ScHfPt4Si2 (Amm2) by HSE06 (remark: doubtful: it includes the strain energy of another functional's geometry) => formation energy -1.28 eV/atom
Ba4CaAl5Sn (P-6m2) by r2SCAN+rVV10 (remark: doubtful) => density of states within about 0.4 eV of the Fermi level 0.304 states/eV per atom
V2Pd5 (C2/c) by r2SCAN => lattice constant a 12.26 Å, lattice constant b 4.730 Å, lattice constant c 7.073 Å, density 10.30 g/cm³, mean distance to the nearest neighbour 2.667 Å, β of the conventional cell 94.34 °
FeNb2S6 (C2/m), 2D sheet, 2L by SOGGA => net magnetic moment 0.23 μB/atom
CuGeO3 (P21/c), (010) surface, 6.8 Å film by HSE06 => mean distance to the nearest neighbour 1.747 Å, distance between the film's outermost nuclei 6.400 Å, shortest distance between two atoms 1.686 Å
LaPt2B2C (I4/mmm), P substituting for C, 1 in 5 by r2SCAN => lattice constant a 3.915 Å, lattice constant c 10.93 Å, mean distance from the doped site to its 2 nearest neighbours 2.000 Å, change in volume per atom 3.317 %
YGe2NbO6 (010) (Amm2), film thickness 6.2 Å by SOGGA => ionization energy 6.25 eV
Ca4Sc4AlZn15 (R3m) by MS-PBEl (remark: doubtful: the average over energy may be far from the value at the Fermi level itself, and can even change the other way) => density of states within about 0.4 eV of the Fermi level 0.508 states/eV per atom
CaBi2F8, (100) slab, thickness ≈ 8 Å, indices referred to the ordered cell, Br substituted for the outermost F by BEEF-vdW => density of states within about 0.2 eV of the Fermi level 0.285 states/eV per atom
ordered WSe0.5Te1.5 (Pmc21), 2D sheet, 1L by rVV10 (remark: doubtful) => ionization energy 4.75 eV
KTaO3 (Cmmm) by r2SCAN => calculated widest gap near the Fermi level 2.683 eV, calculated gap between filled and empty levels 2.683 eV; vs experiment: KTaO3 (Pm-3m): band gap = 3.5 eV (powder, diffuse reflectance)
Ag3Zn4Al2 (C2/m), neutral Ag vacancy (VAg) (next to 2 Ag, 3 Al and 7 Zn), relative to the pure elements, supercell of 36 atoms by PET-OMat-S (machine-learned potential) => formation energy 0.54 eV
ordered LaTa0.5Nb0.5O4 (P2), substitutional P impurity at the O site (PO) (site 1 of 4), 12.5% P doping by PBEsol => net spin moment of the cell 1 μB, largest spin moment on one atom 0.271 μB
La3FeC3 (010) (Cmcm), film thickness 10.6 Å by HSE06 => calculated band gap 0.00 eV
Rh3S8 (R-3) by r2SCAN => formation energy -0.51 eV/atom
CuPN2 (I-42d), substitutional Ga impurity at the P site (GaP), sublattice concentration 1/8 by r2SCAN+D4 => net spin moment of the cell 2 μB, largest spin moment on one atom 0.204 μB